First-principles data

PET-MAD-S 1.6 (machine-learned potential) predicts that CdTe (P63/mmc) has an average volume per atom of 28.6 Å^3/atom. Experimentally, CdTe (F-43m) has a volume of 34.01 Å³/atom (diffraction).

PBE predicts that C₂Ge₂Pb₃Sn (P3m1) has an average volume per atom of 25.2 Å^3/atom.

rSCAN gives cubic potassium tantalate an average volume per atom of 12.7 Å^3/atom. In the lab, it shows a volume of 12.69 Å³/atom (298 K, diffraction).

PET-OMat-S (machine-learned potential) gives stannite-type CZTSe (-3% uniaxial strain parallel to [001]) an average volume per atom of 23.7 Å^3/atom. In the lab, unstrained Cu2ZnSnSe4 (I-42m) shows a volume of 22.93 Å³/atom (diffraction).

GFN1-xTB (tight binding) predicts that Ge₇Si₅ (P3m1) ((10-10) biaxial strain, ε = +3%) has an average volume per atom of 24.3 Å^3/atom.

PET-OMat-S (machine-learned potential) predicts that CdPSbSn (R3m) has an average volume per atom of 31.3 Å^3/atom.

PBEsol predicts that Cd₄Pt (Ccce) has an average volume per atom of 23.2 Å^3/atom.

GFN1-xTB (tight binding) gives In2GaAlN4 (P3m1) (P3m1 order with 40% unlike pairs) an average volume per atom of 14.9 Å^3/atom.